## C1 Hf1 Zr5 (space group Cm, #8)
AM05 results
remark: doubtful: it includes the strain energy of another functional's geometry
formation energy: -0.21 eV atom⁻¹

## Sc2FeRuIn2 (space group Amm2), +3.6% uniaxial strain along [100]
N12-SX results
calculated E_g (direct): 0.846 eV

## C1 Mg1 N2 (space group R-3m, #166)
EV93 results
calculated E_g (direct): 5.149 eV

## Rb2SiGeH6 (space group Pm)
DFT (PBEsol) results
electron effective mass m*: 0.87 m0

## rhombohedral KNbO3
r²SCAN+D3(BJ) results
cell volume per atom: 12.9 Å3/atom
observed: KNbO3 (P4mm): volume 12.98 Å³/atom (diffraction)

## Ag2 Al1 Sr1 (space group R3m, #160), constrained to the SrAg2Zn lattice
r²SCAN+SOC results
DOS within ~0.2 eV of E_F: 0.495 states/eV per atom
mean Fermi velocity ⟨v_F⟩: 6.713 10⁵ m/s

## hexagonal perovskite BaNiO3, -2% strain applied along the [0001] axis
hybrid DFT (HSE06) results
calculated E_g (direct): 3.320 eV
strain energy: 4.689 meV atom⁻¹
σ (uniaxial, tension positive): -5.755 GPa

## Pt1 S4 Se2 Sn3 Te2 (space group P1, #1)
rVV10 results
unit-cell edge length a: 6.706 Å
length of lattice vector b: 6.984 Å
cell length c: 7.750 Å
density ρ: 5.916 g cm⁻³
⟨d_NN⟩: 2.609 Å